Simulation summary

We ran MS0 on Li2 Pb1 Ra1 Se4 (#121) and found that its formation energy from the elements is -1.1 eV per atom.
We ran DFT-HSE06 on Bi3 Ga1 Mn2 (#115) and found that its formation energy from the elements is 0.1 eV per atom.
When Cr1 Fe2 Mn1 Zr2 (#12) is calculated with r2SCAN+rVV10 (remark: doubtful), the formation energy from the elements is -0.1 eV per atom.
When Ga4 Mn1 (#229) is calculated with DFT (LDA) (remark: doubtful: it includes the strain energy of another functional's geometry), the formation energy from the elements is -0.2 eV per atom.
When Al2 Ga1 Mn6 Si3 (#71) is calculated with MACE-MPA-0 (machine-learned potential), the formation energy from the elements is -0.3 eV per atom.
When Al1 Au1 Hf1 (#216) is calculated with DFT-PBEsol, the formation energy from the elements is -0.6 eV per atom.
When Hf1 Pd1 (#11) is calculated with optB86b-vdW (remark: doubtful: it includes the strain energy of another functional's geometry), the formation energy from the elements is -0.7 eV per atom. Measurements on Hf1 Pd1 (Cmcm) find a formation enthalpy of -134.8 kJ/mol (high-temperature mixing calorimetry at 1400 K).
We ran DFT (LDA) on SrHfP2 (R-3m) and found that its formation energy from the elements is -1.3 eV per atom.
When LiSrSb (P63/mmc) is calculated with DFT-PBEsol, the formation energy from the elements is -1.0 eV per atom.
When HfW3C2As2 (P3m1) is calculated with MACE-MPA-0 (machine-learned potential), the formation energy from the elements is -0.3 eV per atom.
When Cd3 Se1 Te2 (#44) is calculated with MS2 (remark: doubtful: it includes the strain energy of another functional's geometry), the formation energy from the elements is -0.4 eV per atom.
When Co1 Ni1 Ru1 W1 (#47) is calculated with MS-B86bl (remark: doubtful: it includes the strain energy of another functional's geometry), the formation energy from the elements is 0.0 eV per atom.